Calculated properties

CrFeO₅Zn₂ (P6₃/mmc) by PBE+U => magnetic moment per atom 0.89 μB per atom
wurtzite zinc sulphide, initial structure: wurtzite by Stillinger-Weber (force field) => V/N 19.7 Å^3/atom [experimental value: volume = 19.81 Å³/atom (diffraction)]